Simulation summary

AM05 run on MoAg (P4/mmm), -1.2% biaxial strain in the (001) plane finished: V/N = 16 Å³ per atom
MACE-MPA-0 (machine-learned potential) run on pyrite-type SnO2 finished: ΔE_f = -1.7 eV atom⁻¹; vs experimental value: SnO2 (rutile, P42/mnm): formation enthalpy = -138.8 kcal/mol
PET-MAD-S 1.6 (machine-learned potential) run on rock-salt SnTe finished: V/N = 33 Å³ per atom; vs experimental value: volume = 31.11 Å³/atom (diffraction)
PBEsol run on ordered Na0.6Li0.4Cl (C2/m, monoclinic) (remark: doubtful) finished: hole conductivity effective mass (directional harmonic mean) = 1.397 m_e
RPBE run on AlB3N2Sb2 (R3m, rhombohedral) (remark: doubtful: it includes the strain energy of another functional's geometry) finished: ΔE_f = 0.4 eV atom⁻¹
r2SCAN run on ordered PbGe0.25Sn0.75 (Cm, monoclinic) finished: density of states N(E) averaged over approximately E_F ± 0.2 eV = 0.167 states/eV per atom
GW (G₀W₀@PBE) run on CrSi2 (P6422, hexagonal) finished: calculated minimum direct energy gap = 0.648 eV; vs experimental value: smallest direct gap = 0.67 eV (optical absorption)
HSE06 run on K2Te (Fm-3m, cubic) finished: calculated minimum direct energy gap = 2.605 eV
PET-OMAD-S (machine-learned potential) run on Ge3C (P3m1, trigonal) (remark: without LO-TO splitting) finished: highest phonon wavenumber at q = 0 (without LO–TO splitting) = 648 1/cm
PW91 run on fcc Co, NM calculation (remark: doubtful: it includes the strain energy of another functional's geometry) finished: total energy with respect to the ferromagnetically initialised solution = 167.6 meV per Co atom
PET-OMat-S (machine-learned potential) run on marcasite-type OsSb2 finished: softest optical mode frequency at q = 0 (negative if unstable) = 86.94 1/cm
PBEsol run on NiB (Pnma, orthorhombic) finished: ΔE_f = -0.3 eV atom⁻¹; vs experimental value: NiB (orthorhombic, Cmcm): formation enthalpy = -46.4 kJ/mol (298 K)